At the GGA-PBEsol level, MgCd3S2Te2 (space group R3m) shows an E_form of -0.59 eV/atom.
According to GGA-PBEsol, hexagonal close-packed Ru(0001) (t_film = 12.7 Å) has a density of states N(E) averaged over approximately EF ± 0.2 eV of 0.969 states/eV per atom.
Experiment gives Ga3InN4 (alloy, P63mc) a band gap of 2.55 eV (film, 105 nm, 295 K, optical transmission). At the r²SCAN+rVV10 level, C_N (site 4 of 4) in Ga3InN4 (space group Pc) (x_C = 12.5%) (remark: doubtful: the moment doesn't fit the electron count, so bands are partly filled on this k-mesh) shows a theoretical max. energy gap near EF of 0.992 eV and a theoretical highest occupied to lowest unoccupied eigenvalue gap of 0.000 eV.
At the GGA-PBEsol level, a neutral Li vacancy (next to 4 Al and 4 Li) in Li2PdAl (space group F-43m) (64-atom cell, from the pure elements) (remark: doubtful) shows an energy of formation of 0.75 eV.